Computed values

CuAl2 (#164) | MACE-MPA-0 (machine-learned potential) | volume per atom: 15 Å³ per atom; vs lab value: CuAl2 (I4/mcm): volume 14.96 Å³/atom (diffraction)